{"formula": "hexagonal BaSr₂Cl₆ (barium strontium chloride)", "sg": "P-6", "xc": "DFT-PBEsol", "density [g/cm³]": 3.780, "mean distance to the nearest neighbour [Å]": 3.014, "lattice constant a [Å]": 7.782, "lattice constant c [Å]": 4.400, "mean distance from Ba to its 9 nearest neighbours [Å]": 3.185, "mean distance from Sr to its 9 nearest neighbours [Å]": 3.057}
{"formula": "monoclinic Sb₂SeSTe", "sg": "Pm", "xc": "PBE+D3(BJ)", "density [g/cm³]": 5.946, "mean distance to the nearest neighbour [Å]": 2.839, "lattice constant a [Å]": 7.015, "lattice constant b [Å]": 4.056, "lattice constant c [Å]": 9.736, "β of the conventional cell [°]": 103.6}
{"formula": "NbAsBr", "sg": "Cm", "xc": "DFT-PBE", "remark": "doubtful: the cells may differ in a second way, such as a distortion that only some of them made, so their differences needn't come from the stated change", "density [g/cm³]": 5.657, "mean distance to the nearest neighbour [Å]": 2.593, "lattice constant a [Å]": 18.86, "lattice constant b [Å]": 3.379, "lattice constant c [Å]": 7.189, "β of the conventional cell [°]": 107.8}
{"formula": "orthorhombic ordered Sn₀.₂₅Si₀.₇₅", "sg": "Cmcm", "xc": "DFT-PBE", "density [g/cm³]": 3.539, "mean distance to the nearest neighbour [Å]": 2.451, "lattice constant a [Å]": 8.223, "lattice constant b [Å]": 11.65, "lattice constant c [Å]": 3.976, "mean distance from Sn to its 4 nearest neighbours [Å]": 2.631}
{"formula": "orthorhombic intermetallic Fe₂Co₃PtNi₂", "sg": "Fmm2", "xc": "DFT-PBEsol", "density [g/cm³]": 11.10, "mean distance to the nearest neighbour [Å]": 2.478, "lattice constant a [Å]": 5.047, "lattice constant b [Å]": 8.145, "lattice constant c [Å]": 8.744, "mean distance from Pt to its 12 nearest neighbours [Å]": 2.524}
{"formula": "Ga-jadeite (NaGaSi₂O₆)", "xc": "DFT-PBE", "density [g/cm³]": 3.730, "mean distance to the nearest neighbour [Å]": 1.740, "lattice constant a [Å]": 9.718, "lattice constant b [Å]": 8.828, "lattice constant c [Å]": 5.342, "β of the conventional cell [°]": 107.9, "observed": "a = 9.553, b = 8.698, c = 5.268 Å (clinopyroxene (beta, low-density form), single crystal, 295 K, single-crystal XRD, on the paper's own axes)"}
{"formula": "monoclinic ordered AgAsS₁.₅Te₀.₅Se", "sg": "Cm", "xc": "DFT-PBE", "density [g/cm³]": 4.362, "mean distance to the nearest neighbour [Å]": 2.427, "lattice constant a [Å]": 10.37, "lattice constant b [Å]": 8.171, "lattice constant c [Å]": 8.099, "β of the conventional cell [°]": 124.0}
{"formula": "tetragonal BaPbTi₂O₆ (barium lead titanium oxide)", "sg": "I4mm", "xc": "DFT-PBE", "density [g/cm³]": 6.277, "mean distance to the nearest neighbour [Å]": 2.019, "lattice constant a [Å]": 5.486, "lattice constant c [Å]": 9.428, "mean distance from Ba to its 12 nearest neighbours [Å]": 2.980, "mean distance from Pb to its 12 nearest neighbours [Å]": 2.922}